Ag2In2SeTe3 (space group C2, no. 5), +2.4% (001) biaxial strain
functional: DFT-PBEsol
volume: 32 Å³ per atom

LiIrIn2 (space group Fm-3m, no. 225)
functional: DFT-PBEsol
volume: 17 Å³ per atom
lab value: volume = 16.88 Å³/atom (diffraction)

PbGe (space group F-43m)
functional: DFT-PBEsol
volume: 32 Å³ per atom

GdCr4Si2 (space group P4_2/mnm, no. 136)
functional: PBE+U
volume: 15 Å³ per atom

CdHgSSe (space group P3m1, no. 156)
functional: MACE-MPA-0 (machine-learned potential)
B0: 43 GPa

Ge15C (space group Amm2, no. 38)
functional: DFT-PBE
a-axis lattice constant: 3.986 Å
lattice parameter b: 15.85 Å
lattice constant c: 11.23 Å
mass density: 5.157 g/cm^3
average nearest-neighbour interatomic distance: 2.367 Å

Mg6S3Te2Se (space group P31m, no. 157), +1% (0001) biaxial strain
functional: DFT-PBE
strain component in the direction normal to (0001): -0.910 %

ScBiAl2O6 (space group R3, no. 146), uniaxial ε_[0001] = +1.6%, ε⊥ = 0
functional: mBJ
hole conductivity effective mass (directional harmonic mean): 1.964 mₑ

Cs2AgInCl6 double perovskite (space group Fm-3m), +2% uniaxial strain along [111]
functional: DFT-PBEsol
remark: doubtful
average electronic part of the relative permittivity: 3.973
long-wavelength index of refraction (isotropic average): 1.993

Sn4SeTe3 (space group P4/mmm, no. 123), -3% (001) biaxial strain
functional: PET-OMat-S (machine-learned potential)
volume: 30 Å³ per atom

Zr2CoAg (space group Amm2, no. 38)
functional: DFT-PBE
enthalpy of formation: -0.1 eV per atom

InGa5Te5Se, sheet, +2.25% biaxial strain in its plane
functional: DFT-r2SCAN
remark: doubtful
ionization potential: 5.6 eV

cuprite (dicopper oxide)
functional: MACE-MPA-0+D3(BJ) (machine-learned potential)
remark: without LO-TO splitting
highest optical phonon frequency at Γ: 632 cm^-1
lab value: highest zone-centre phonon = 605 cm⁻¹ (cuprite, single crystal, infrared reflectance with Kramers-Kronig transformation)

InGa3Al2N6 (space group P-4m2, no. 115), +3% (001) biaxial strain
functional: DFT-PBE
a-axis lattice constant: 3.334 Å
lattice constant c: 13.29 Å
mass density: 5.195 g/cm^3
average nearest-neighbour interatomic distance: 1.979 Å
minimum first-shell coordination distance d_min of Ga: 1.989 Å
maximum distance from Ga to its first-shell neighbors: 2.001 Å

AsAlN2 (space group P3m1)
functional: SevenNet-l3i5 (machine-learned potential)
remark: doubtful: it relaxed to a cell whose proportions differ from the given one's by over 8%
lowest ω_opt(Γ) (< 0 if imaginary): 95.55 cm^-1

InGa4P5 (space group Imm2, no. 44), uniaxial strain ∥ [100]: +1.5%
functional: DFT-PBE
a-axis lattice constant: 4.010 Å
lattice parameter b: 19.78 Å
lattice constant c: 5.560 Å
mass density: 4.130 g/cm^3
average nearest-neighbour interatomic distance: 2.401 Å
minimum first-shell coordination distance d_min of P: 2.382 Å

Ga4P3As (space group Amm2), +1.5% uniaxial strain along [100]
functional: GFN1-xTB (tight binding)
volume: 23 Å³ per atom

zincblende gallium(III) nitride, -1.2% (110) biaxial strain
functional: GFN1-xTB (tight binding)
remark: without LO-TO splitting
highest optical phonon frequency at Γ: 425 cm^-1
lab value: unstrained GaN (F-43m): highest zone-centre phonon = 552 cm⁻¹

1T-HfS2 (space group P-3m1), +3% biaxial strain in the (0001) plane
functional: PBE+D3(BJ)
calculated minimum direct band gap: 1.675 eV

Pb3S2Se (space group P-3m1)
functional: DFT-r2SCAN
remark: doubtful
hole conductivity effective mass (directional harmonic mean): 0.143 mₑ

GaYN2 (space group Cm, no. 8)
functional: DFT-PBE
volume: 15 Å³ per atom

Ga8N5P3 (space group P3m1)
functional: PET-OMat-S (machine-learned potential)
lowest ω_opt(Γ) (< 0 if imaginary): 43.60 cm^-1

CuGa2SiN4 (space group P-6m2, no. 187), +2.25% (0001) biaxial strain
functional: MACE-MPA-0 (machine-learned potential)
strain energy per atom: 13.61 meV per atom
average in-plane stress (σxx + σyy)/2 (tensile > 0): 8.739 GPa

SnSiO4 (space group C2, no. 5), -1.5% (100) biaxial strain
functional: SevenNet-l3i5 (machine-learned potential)
strain energy per atom: 1.338 meV per atom
average in-plane stress (σxx + σyy)/2 (tensile > 0): -0.743 GPa